Hf2NbC3 (Immm) by DFT (r2SCAN) -> formation energy -1.0 eV/atom
Cs₄RbCd₃F₁₂ (Im3̄m) by DFT (r2SCAN) -> volume 20 Å³/atom
LaNiC₂ (Amm2) by DFT (r2SCAN) -> bulk modulus 141 GPa
Pd₄Pt₅Zn₄ (I4/m) by DFT (r2SCAN) -> elastic constant (C11) 250 GPa, elastic constant (C12) 169 GPa, elastic constant (C13) 172 GPa, elastic constant (C33) 251 GPa, elastic constant (C44) 85.1 GPa, elastic constant (C66) 68.9 GPa
La2MgNi3P4 (P-4m2) by DFT (r2SCAN) -> absorption of a small sphere in water (400 to 700 nm) 14 μm²/μm³, absorption of a small sphere in water (700 to 1350 nm) 6.5 μm²/μm³
HfZr₂Ni₂Rh₂As₄ (Pm) by DFT (r2SCAN) -> electrons per atom (filled shells, Rh 4d) 8.3, band centre from the Fermi level (filled shells, Rh 4d) -2.76 eV, electrons per atom (filled shells, As 4s) 1.5, band centre from the Fermi level (filled shells, As 4s) -12.04 eV, electrons per atom (filled shells, As 4p) 3.7, band centre from the Fermi level (filled shells, As 4p) -4.24 eV
La₄RuZn₂ (C2/m) by DFT (r2SCAN) -> absorption of a small sphere in water (400 to 700 nm) 17 μm²/μm³, absorption of a small sphere in water (700 to 1350 nm) 5.0 μm²/μm³
Ag₂MnSbSe₄ (Pmn2₁), Mössbauer hyperfine parameters of 121Sb by r2SCAN+rVV10 -> isomer shift against InSb (Sb) -4.50 mm/s, quadrupole coupling (Sb) -0.61 mm/s, field gradient Vzz (Sb) 1.39 ×10²¹ V/m², field gradient's asymmetry (Sb) 0.12
RbLa₂CoO₅ (P4/mbm) by r2SCAN+U -> electron effective mass 26.00 m_e
RbKTl₂O₂ (Cm) by DFT (r2SCAN) -> quadrupole coupling size (K) 1.36 MHz, highest NQR line (K) 0.682 MHz
Sr₂RhPd₃In₄ (P4̄m2) by DFT (r2SCAN) -> resistivity times mean free path along worst axis 24.5 ×10⁻¹⁶ Ω m²
Fe7C3 (Pnma) by DFT (r2SCAN) -> log moment slope with log volume 0.78, hydrostatic bulk modulus 246 GPa [observed: Fe7C3 (phase not stated): bulk modulus = 186 GPa (300 K, ferromagnetic, powder X-ray diffraction)]
Pd₂Cu₃Zn₃ (Pmmm) by DFT (r2SCAN) -> formation energy -0.3 eV/atom
TiMnAl₂ (P4/mmm) by DFT (r2SCAN) -> field gradient Vzz (Ti) 2.27 ×10²¹ V/m², field gradient's asymmetry (Ti) 0.00, quadrupole coupling size (Ti) 13.6 MHz, highest NQR line (Ti) 2.91 MHz, field gradient Vzz (Mn) 2.95 ×10²¹ V/m², field gradient's asymmetry (Mn) 0.00
Hf₄SnC₂P (P6̄m2) by DFT (r2SCAN) -> reflectance (450 nm) 49 %, reflectance (550 nm) 53 %, reflectance (633 nm) 57 %, reflectance (650 nm) 58 %
Ca₂ZnN₂ (C2/m) by DFT (r2SCAN) -> theoretical band gap 0.8 eV [observed: Ca2ZnN2 (crystalline Ca2ZnN2, I4/mmm): band gap = 1.6 eV (powder)]
K₄P₂S₆·4H₂O (P2₁/c) by r2SCAN shifted to the HSE06 gap -> refractive index at long wavelengths 1.87, electronic permittivity 3.49, refractive index at 589 nm 1.92, birefringence at long wavelengths 0.073, birefringence at 589 nm 0.079, Abbe number 23
Zr₄ZnSi (P4/mcc) by DFT (r2SCAN) -> nearest neighbours (Si–Si) 2.64 Å, nearest neighbours (Zn–Zn) 2.64 Å, nearest neighbours (Zr–Si) 2.83 Å
Ni₅(TeO₃)₄Br₂ (C2/c) by hybrid DFT (HSE06) -> theoretical least direct gap 3.98 eV, theoretical band gap with spin-orbit coupling 3.91 eV
Cs₂NiGeBr₆ (Fm3̄m) by r2SCAN+U+rVV10 -> volume 30 Å³/atom
Fe₄Rh₅Ir₄ (I4/m) by DFT (r2SCAN) -> states at Fermi level with spin-orbit coupling 0.90 per eV per atom, cohesive energy with spin-orbit coupling 5.50 eV/atom
Rb₂NiCl₅ (I4mm) by r2SCAN+U+rVV10 shifted to the HSE06 gap -> refractive index at long wavelengths 2.07, electronic permittivity 4.27, refractive index at 589 nm 1.60, birefringence at long wavelengths 0.384, birefringence at 589 nm 0.658, onset of direct absorption at 1 per μm 1.64 eV
HfFe4Ga (F-43m) by DFT (r2SCAN) -> electrons per atom (filled shells, Ga 4p) 2.6, band centre from the Fermi level (filled shells, Ga 4p) -3.57 eV
La₅Bi₄Sb (I4/m) by r2SCAN+rVV10 -> states at the Fermi level per eV per atom of its element (La 5d) 0.068, states at the Fermi level per eV per atom of its element (La 4f) 0.018, states at the Fermi level per eV per atom of its element (Bi 6s) 0.00, states at the Fermi level per eV per atom of its element (Bi 6p) 0.060, states at the Fermi level per eV per atom of its element (Sb 5s) 0.00, states at the Fermi level per eV per atom of its element (Sb 5p) 0.049